DD-RSH-CAM with spin-orbit coupling predicts that chalcopyrite CdSiAs2 in I-42d has a computed DD-RSH-CAM minimum direct gap minus fundamental gap of 0.00 eV.

r²SCAN+rVV10 predicts that YSb3Te6 in P2_1/m, no. 11 has a heat of formation of -0.48 eV per atom.

PET-MAD, by heating in classical dynamics predicts that cubic GeTe (temperature: 400) has a T_s (first symmetry-changing transition of the MD-averaged structure, universal ML potential) of 138 K.

r2SCAN predicts that Sr2LaIrO6 in R-3, no. 148 has a modulus of rigidity (G) of 40 GPa and an elastic modulus of 108 GPa.

r2SCAN predicts that MnCo3Ga4 in P4/mmm, no. 123 has a maximum atomic magnetic moment μ_max of 3.19 Bohr magnetons, a saturation magnetic polarisation J_s of 0.26 T, an absolute spin polarisation at the Fermi level of 18 % and a lowest energy among non-FM spin configurations, referenced to FM of 11 meV per magnetic atom.

r2SCAN predicts that Y11Rh4In9 in Cmmm has a mass density of 6.90 g cm⁻³, an energy above the lowest-energy combination of other phases of -8 meV atom⁻¹, an E_coh of 4.48 eV per atom and a DOS at E_F of 0.50 per eV per atom.

r2SCAN gives Na2Sc2Sb2O in I4/mmm, no. 139 a mass density of 4.16 g cm⁻³, an energy above the lowest-energy combination of other phases of 20 meV atom⁻¹ and an E_coh of 4.14 eV per atom.

r²SCAN+rVV10 gives the (10-1) surface of Ca5P8 in C2/m an E_surf of 0.78 J/m2.

r2SCAN gives CaFe2As2 in I4/mmm, no. 139 a modulus of rigidity (G) of 24 GPa and an elastic modulus of 63 GPa.

PBEsol predicts that Ti2ZnIn in P4/mmm, no. 123 has a heat of formation of -0.21 eV per atom.

r2SCAN predicts that Co3Sn7 in Im-3m has a mass density of 8.69 g cm⁻³, an energy above the lowest-energy combination of other phases of 123 meV atom⁻¹, an E_coh of 3.58 eV per atom and a DOS at E_F of 0.32 per eV per atom.

the RPA on the bulk modulus (on r²SCAN's orbitals) predicts that Zn2GeSiP4 in I-4, no. 82 has a RPA bulk modulus of 89.8 GPa.

LAK predicts that Rb2SiP2 in Ibam, no. 72 has a heat of formation of -0.61 eV per atom.

r2SCAN predicts that Lu2Co3Si5 in C2/c, no. 15 (remark: the magnetic order is undecided) has a maximum atomic magnetic moment μ_max of 0.56 Bohr magnetons, a saturation magnetic polarisation J_s of 0.00 T, an absolute spin polarisation at the Fermi level of 0.00 % and a lowest energy among non-FM spin configurations, referenced to FM of -4 meV per magnetic atom.

r2SCAN gives olivine-type Ca2GeO4 a compression modulus of 93 GPa.

As measured, Na2Cd(SO4)2·2H2O (P21/c) has a volume of 10.84 Å³/atom (diffraction). r²SCAN+rVV10 gives Na2Cd(SO4)2·2H2O in P21/c a mean atomic volume of 10.4 Å³/atom.